## Au₂PdInSb in P3m1
rVV10 results
calculated band gap: 0.00 eV

## wurtzite InAs in P63mc, +2% uniaxial strain along [11-20]
r²SCAN+D3(BJ)-ATM+SOC results
remark: doubtful: the gap is so narrow that the bands may be crossed or inverted
calculated band gap: 0.04 eV
expt.: InAs (wurtzite, P63mc): band gap = 0.48 eV (nanostructure, 10 K, polarized photocurrent spectroscopy)

## Y₃CuZn₂ in P-3m1, fixed Y₃AuZn₂ cell
WC results
calculated band gap: 0.00 eV

## MoNi₃ in P6₃/mmc
LDA results
calculated band gap: 0.00 eV